Calculated properties

Formula	Space group	Case	Functional	Remark	Result	experiment
Mn<sub>3</sub>HgTe<sub>4</sub>	P1, No. 1	-1.5% strain applied along the [010] axis	PBEsol	-	volume 30.1 Å³ per atom	-
CuGaSn	F-43m	-	RPA@r2SCAN	-	formation energy -0.02 eV per atom	-
PdIn<sub>2</sub>	I4/mcm, No. 140	biaxially strained by -1.6% in the (100) plane	HSE06	-	density of states within about 0.2 eV of the Fermi level 0.320 states/eV per atom	-
GeS<sub>2</sub>	I-42d, No. 122	biaxially strained by +1.5% in the (001) plane	r²SCAN	-	volume 24.6 Å³ per atom	unstrained GeS2 (I-42d): volume = 22.88 Å³/atom (diffraction)
In<sub>2</sub>PdNi	P4/mmm, No. 123	-	HSE06	without LO-TO splitting	highest zone-center phonon frequency 188 cm⁻¹	-
CaPdF6	Fm-3m	-	r2SCAN+D3(BJ)	without LO-TO splitting	highest zone-center phonon frequency 640 cm⁻¹	-
Sn<sub>3</sub>P<sub>4</sub>	P-43m, No. 215	-	PET-OMAD-S (machine-learned potential)	-	formation energy 0.05 eV per atom	-
RbTaSe<sub>2</sub>	P-6m2, No. 187	-	r²SCAN	-	lowest optical phonon at the zone centre (negative if imaginary) 73.59 cm⁻¹; mean lattice thermal conductivity at 300 K 6.290 W/(m K); lattice thermal conductivity across the c axis at 300 K 7.570 W/(m K); lattice thermal conductivity along the c axis at 300 K 3.731 W/(m K); mean lattice thermal conductivity at 300 K with a single isotope of each element 6.427 W/(m K)	-
RbBrF<sub>6</sub>	R-3m, No. 166	(10-10) plane strained biaxially by +3%, remaining dimensions unchanged	r²SCAN	-	energy relative to the unstrained cell 3.478 meV/atom; mean in-plane stress, positive in tension 1.004 GPa	-
Cs2Na2Mg4SbAs3	I4mm	-2.4% biaxial strain in the (001) plane	B1WC	-	computed smallest direct gap 1.609 eV	-
AlN	R3m, No. 160	at p = 2.5 GPa	r²SCAN	without LO-TO splitting	highest zone-center phonon frequency 886 cm⁻¹	AlN (F-43m): highest zone-centre phonon = 646 cm⁻¹ (film, infrared spectroscopic ellipsometry)
Y<sub>3</sub>Sc<sub>3</sub>PtSi<sub>2</sub>	P-62m, No. 189	-	PET-MAD-S 1.6 (machine-learned potential)	-	bulk modulus 78 GPa	-
trigonal MoWTa2P4	P3m1, No. 156	-	HSE06	-	computed band gap 0.00 eV	-
CoPt<sub>8</sub>	I4/mmm, No. 139	at p = 15 GPa	PBEsol+DMFT	-	largest lasting moment of a d shell in the paramagnet 1.700 μB; largest instantaneous moment of a d shell 1.954 μB	-
BaPtO3	C2/m	-	LDA	doubtful: it includes the strain energy of another functional's geometry	formation energy -1.89 eV per atom	-
Ca<sub>3</sub>BPO<sub>3</sub>	P6<sub>3</sub>/mmc, No. 194	-	PBEsol	-	lowest optical phonon at the zone centre (negative if imaginary) 80.92 cm⁻¹; mean electronic relative permittivity 5.072; mean lattice thermal conductivity at 300 K 2.960 W/(m K); lattice thermal conductivity across the c axis at 300 K 2.777 W/(m K); lattice thermal conductivity along the c axis at 300 K 3.326 W/(m K); mean lattice thermal conductivity at 300 K with a single isotope of each element 2.998 W/(m K)	-